Computed values

With DFT-LDA, we obtain for CsBiF4 (R-3m) a calculated energy gap of 4.55 eV.
With GGA-PBE, we obtain for scandium aluminate (R32, rhombohedral) ((0001) plane strained biaxially by -1%) a calculated energy gap of 4.41 eV.
With GW (G₀W₀@PBE), we obtain for Mg3GeO4 (Cm) a calculated energy gap of 3.35 eV.
Calculations on CuAu-type In$_{0.5}$Ga$_{0.5}$As with PBE0 yield a calculated energy gap of 0.00 eV. When In0.5Ga0.5As (alloy, F-43m) is measured, the band gap is 0.75 eV.
With GGA-PBEsol, we obtain for Co$_3$NiGeSi$_3$ (R3, rhombohedral) (using the Co$_3$PtGeSi$_3$ cell parameters) a calculated energy gap of 0.00 eV.
Calculations on Pb$_2$BiNbO$_6$ (Pmm2, orthorhombic) with HSE06@PBE yield a calculated energy gap of 2.32 eV.
With HSE06 hybrid DFT, we obtain for B$_2$NP (Pmm2, orthorhombic) a calculated energy gap of 1.05 eV.
With GGA-PBE, we obtain for Zn2PbBi (Pm) a calculated energy gap of 0.00 eV.
Calculations on Lu2SbBi (R-3m) (on the lattice of La2SbBi) with GGA-PBEsol yield a calculated energy gap of 0.00 eV.
With HSE06@PBE, we obtain for ordered Cd$_{0.8}$Hg$_{0.2}$S (P6$_3$mc, hexagonal) a calculated energy gap of 1.57 eV.
With GGA-PBEsol, we obtain for a 2D slab of Bi$_2$Te$_2$Se (-1% in-plane biaxial strain) a calculated energy gap of 0.88 eV.
Calculations on Au$_4$In (P$\bar{6}$m2, hexagonal) with r2SCAN+rVV10 yield a calculated energy gap of 0.00 eV.
With PBE0, we obtain for WZ aluminum arsenide ((10$\bar{1}$0) plane strained biaxially by -2%) a calculated energy gap of 2.81 eV. Experimentally, unstrained AlAs (F-43m) has a band gap of 2.16 eV.
With PBE0@PBE, we obtain for BaCl2 (Fm-3m) (on the lattice of SrCl2) a calculated energy gap of 7.73 eV.
With r2SCAN+D3(BJ), we obtain for tetragonal rutile tin dioxide a calculated energy gap of 1.84 eV. Experiment gives it a band gap of 3.7 eV (rutile, 0 K).
Calculations on AuAg$_2$In$_2$ (Aea2, orthorhombic) with r2SCAN meta-GGA yield a calculated energy gap of 0.00 eV.
With B3LYP, we obtain for pyrite-type RuS2 (Pa-3) (started as pyrite) a calculated energy gap of 2.20 eV. In experiments on it, the band gap is 1.3 eV (pyrite, indirect, approximate, optical absorption).
Calculations on ordered Ga$_{1.5}$Al$_{0.5}$O$_3$ (Cm, monoclinic) (uniaxial strain ∥ [001]: -2%) with PBE+D3(BJ) yield a calculated energy gap of 2.79 eV. Experiment gives Ga1.5Al0.5O3 (alloy, monoclinic beta, C2/m) a band gap of 5.15 eV (film, XPS energy loss onset).
Calculations on YSc$_2$AlN$_4$ (Cccm, orthorhombic) with r2SCAN meta-GGA yield a calculated energy gap of 0.83 eV.
With HSE06@PBE, we obtain for BaCa2As2 (P-3m1) a calculated energy gap of 2.08 eV.
Calculations on lead scandium tantalate (P4/mmm, tetragonal) (under an applied pressure of 8 GPa) with HSE06 hybrid DFT yield a calculated energy gap of 3.05 eV.
Calculations on germanium carbide (Pm, monoclinic) (uniaxial [100] strain of +2%, laterally clamped) with optB88-vdW yield a calculated energy gap of 0.00 eV.
With r2SCANh, we obtain for Ta$_3$VO$_{10}$ (Pm, monoclinic) (under an applied pressure of 10 GPa) a calculated energy gap of 2.65 eV.
With HSE06 hybrid DFT, we obtain for ScGaO$_3$ (Cm, monoclinic) a calculated energy gap of 4.47 eV.
Calculations on ordered MoS$_{1.5}$Se$_{0.5}$ (P3m1, trigonal) with r2SCAN meta-GGA yield a calculated energy gap of 0.80 eV. As measured, MoS1.5Se0.5 (alloy, P63/mmc) has an optical gap of 1.79 eV (1 layer, photoluminescence).
Calculations on WMoS2Se2 (P-6m2) with GFN1-xTB (tight binding) yield a calculated energy gap of 1.35 eV. In the lab, WMoS2Se2 (alloy, P63/mmc) shows an optical gap of 1.74 eV (nanostructure, UV-Vis absorbance).
Calculations on KLiAu$_2$S$_2$ (Amm2, orthorhombic) ((001) plane strained biaxially by -0.8%) with HSE06@PBE yield a calculated energy gap of 2.73 eV.
Calculations on Na6PbWO8 (P2) with GGA-PBEsol yield a calculated energy gap of 1.83 eV.
With DFT-LDA, we obtain for IrPtS$_2$Te$_2$ (Cm, monoclinic) ((001) plane strained biaxially by +1.5%) a calculated energy gap of 0.00 eV.
With GGA-PBE, we obtain for lanthanum indate (R$\bar{3}$c, rhombohedral) (uniaxial strain ∥ [0001]: -1%) a calculated energy gap of 2.70 eV.
With rev-vdW-DF2, we obtain for CaZnGeSb$_2$ (P$\bar{6}$m2, hexagonal) (using the CaZnGeAs$_2$ cell parameters) a calculated energy gap of 0.00 eV.
With B3LYP, we obtain for Y2CdSe4 (P3m1) (at 1.5 GPa) a calculated energy gap of 1.39 eV.